First-principles data

* La3Ru2Al3 in C2/m, no. 12: PBEsol theoretical VBM–CBM gap 0.0 eV
* V4ZnC2As in P-6m2, no. 187, under uniaxial strain of +1.5% in the [11-20] direction, other dimensions fixed: HSE12s electronic DOS in a window of about ±0.2 eV centered on the Fermi energy 0.411 states/eV per atom, ΔE vs. the undeformed cell 3.115 meV/atom, longitudinal stress in uniaxial tension (+) or compression (−) 5.452 GPa
* Ag8InSn2 in C2/m: r2SCAN min. optical phonon freq. at Γ (imag. as negative) 50.60 1/cm
* CoCrS2Br2, nanosheet, uniaxial strain εxx = -2%, x ∥ shortest lattice vector: LDA E_vac − E_VBM 5.7 eV
* Hf2CoN2 in I4/mmm: MACE-MPA-0 (machine-learned potential) cell volume per atom 12 Å³/atom
* SrLaPt2P2 in P-3m1, no. 164: MS-PBEl electronic DOS in a window of about ±0.2 eV centered on the Fermi energy 0.217 states/eV per atom
* BaCuZn2 in Cmcm, no. 63, +2% isotropic strain within the (100) plane: PBEsol ΔE vs. the undeformed cell 3.314 meV/atom, ⟨σ∥⟩ (tension positive) 1.253 GPa
* Co2PtCu in Pmmm, no. 47: PBEsol electronic DOS in a window of about ±0.2 eV centered on the Fermi energy 1.096 states/eV per atom, Fermi-surface average of vF 2.628 10⁵ m/s, spin polarisation in the vicinity of the Fermi level -70.22 %, polycrystalline shear modulus in the Voigt-Reuss-Hill approximation 101.2 GPa, Hill Young's modulus EH 263.7 GPa, maximum local spin moment 1.698 μ_B
* ordered Ba2.5Sr0.5LaCd4 in I4/mmm, no. 139: HSE12 electronic DOS in a window of about ±0.4 eV centered on the Fermi energy 0.701 states/eV per atom
* GaPO4 in P6222: DD-RSH-CAM theoretical VBM–CBM gap 9.7 eV; vs experiment: GaPO4 (P3121): band gap 7.1 eV
* Sn2As2Se5 in P-3m1, no. 164, P-3m1 ordering, 0% unlike pairs: PET-MAD-S 1.6 (machine-learned potential) (remark: doubtful: it includes the strain energy of another functional's geometry) E_form -0.2 eV per atom
* PtV2S6 in C2/m, no. 12: r2SCAN+D3(BJ) electronic DOS in a window of about ±0.2 eV centered on the Fermi energy 0.168 states/eV per atom
* TiBi in P6_3/mmc, no. 194, initialized in the NiAs-type phase: r2SCAN electronic DOS in a window of about ±0.2 eV centered on the Fermi energy 0.902 states/eV per atom, Fermi-surface average of vF 2.336 10⁵ m/s, energy relative to the CsCl-type phase -266.9 meV/atom
* As2O2Te in I4/mmm: r2SCAN electronic DOS in a window of about ±0.2 eV centered on the Fermi energy 0.133 states/eV per atom
* ordered W1.5Mo0.5CuGa5 in P4/mmm, no. 123: r2SCAN theoretical VBM–CBM gap 0.0 eV
* Ag4CuAuNb2Te8 in I-4m2, no. 119, pressurized to 4.5 GPa: v2-sregTM theoretical VBM–CBM gap 1.0 eV
* InSb4Se7 in P-3m1, no. 164, in the InSb4Te7 lattice: HSE06 electronic DOS in a window of about ±0.4 eV centered on the Fermi energy 0.220 states/eV per atom
* TiRu4In in F-43m, no. 216: HSE06 theoretical VBM–CBM gap 0.0 eV
* Ni5Ag3 in Pmm2, no. 25: OFR2 theoretical VBM–CBM gap 0.0 eV
* Mo4Au3O12 in Im-3, no. 204, +2% isotropic strain within the (001) plane: HSE06 electronic DOS in a window of about ±0.4 eV centered on the Fermi energy 0.214 states/eV per atom
* NbWAl2Rh2 in Imm2, no. 44: PBEsol electronic DOS in a window of about ±0.2 eV centered on the Fermi energy 0.867 states/eV per atom, polycrystalline shear modulus in the Voigt-Reuss-Hill approximation 101.8 GPa, Hill Young's modulus EH 265.7 GPa, Hill-averaged Poisson ratio 0.306, longitudinal wave velocity of the polycrystalline aggregate 5.976 km/s, transverse wave speed cT in a polycrystalline solid 3.162 km/s
* rutile NiO2: MS0 theoretical VBM–CBM gap 0.0 eV
* C2H8FN4O4P in Cc, no. 9, pressurized to 1.5 GPa: r2SCAN+D3(BJ) cell volume per atom 8 Å³/atom; vs experiment: C2H8FN4O4P (Cc) at ambient pressure: volume 9.40 Å³/atom (120 K, diffraction)
* ScFe2Ga4 in I4/mmm, no. 139, pressurized to 8 GPa: r2SCAN electronic DOS in a window of about ±0.2 eV centered on the Fermi energy 0.395 states/eV per atom, spin polarisation in the vicinity of the Fermi level -22.45 %, maximum local spin moment 2.255 μ_B